First-principles data

tetragonal Bi1 Ga2 Sb1 (space group I-42d, No. 122); r2SCAN+rVV10; bulk modulus: 50 GPa
glaserite-type Rb3YV2O8; r²SCAN; bulk modulus: 49 GPa
Sr7PdRh8Te8O48 (space group C2); r²SCAN; bulk modulus: 103 GPa
orthorhombic Cu1 Hf4 N2 (space group Cmcm, No. 63); r²SCAN; bulk modulus: 201 GPa
orthorhombic Cu1 Pt15 Se16 (space group Fmmm, No. 69); r²SCAN; bulk modulus: 113 GPa
antiperovskite Mn3InN; r²SCAN; bulk modulus: 102 GPa
TaSb3O8 (space group Pc); r²SCAN; bulk modulus: 91 GPa
trigonal Au1 In2 Ni1 (space group P-3m1, No. 164); r²SCAN; bulk modulus: 98 GPa
Fe3Pd (space group Fm-3m); r²SCAN; bulk modulus: 179 GPa
tetragonal Ca1 O4 S1 (space group I41/amd, No. 141); r²SCAN; bulk modulus: 81 GPa [expt.: Ca1 O4 S1 (orthorhombic, Cmcm): bulk modulus 52.2 GPa (single crystal, 298 K, Reuss value from single-crystal elastic constants)]
Sr2NiMoO6 (space group I4/m); r2SCAN+U; bulk modulus: 152 GPa
trigonal Ga4 K2 O7 (space group P-31m, No. 162); r2SCAN+rVV10; bulk modulus: 146 GPa
triclinic O40 Ru1 Sn3 Ti16 (space group P1, No. 1); r²SCAN; bulk modulus: 203 GPa
rhombohedral Ge1 In2 Mg1 O6 (space group R3, No. 146); r²SCAN; bulk modulus: 165 GPa
orthorhombic Fe1 Y1 (space group Cmcm, No. 63); r²SCAN; bulk modulus: 62 GPa
trigonal O7 Tl4 V2 (space group P-3m1, No. 164); r2SCAN+rVV10; bulk modulus: 42 GPa
cubic Al1 Cu1 Er2 (space group Fm-3m, No. 225); r2SCAN+rVV10; bulk modulus: 77 GPa
cubic Ag1 Rh1 Y4 (space group F-43m, No. 216); r2SCAN+rVV10; bulk modulus: 64 GPa
CaBi2 (space group Cmcm); r2SCAN+rVV10; bulk modulus: 43 GPa
TiCuGe (space group Pnma); r²SCAN; bulk modulus: 148 GPa
orthorhombic Ga3 Si1 Y3 (space group Imm2, No. 44); r²SCAN; bulk modulus: 81 GPa
monoclinic Cu1 Hg2 In1 Se4 (space group Cm, No. 8); r²SCAN; bulk modulus: 52 GPa
cubic ordered Ta0.5Nb0.5Tc (space group Fm-3m, No. 225); r²SCAN; bulk modulus: 262 GPa
ZrGeTe (space group P4/nmm); GGA-PBEsol; bulk modulus: 101 GPa
monoclinic Cl2 Hg2 O2 Sr1 (space group P21/c, No. 14); r²SCAN; bulk modulus: 46 GPa
chalcocyanite (CuSO4); r²SCAN; bulk modulus: 70 GPa
trigonal In2 Mg7 (space group P-31m, No. 162); r²SCAN; bulk modulus: 43 GPa
orthorhombic Mn1 Os1 (space group Pmma, No. 51); r²SCAN; bulk modulus: 209 GPa
trirutile-type MgTa2O6; r²SCAN; bulk modulus: 199 GPa [expt.: bulk modulus 205.8 GPa (powder, high-pressure synchrotron X-ray diffraction)]
hexagonal Ba1 Cu1 (space group P63/mmc, No. 194); r2SCAN+rVV10; bulk modulus: 19 GPa
trigonal C1 Hf6 N2 (space group P-31m, No. 162); r²SCAN; bulk modulus: 172 GPa
Cu2HgSnTe2S2 (space group C2); r2SCAN+rVV10; bulk modulus: 61 GPa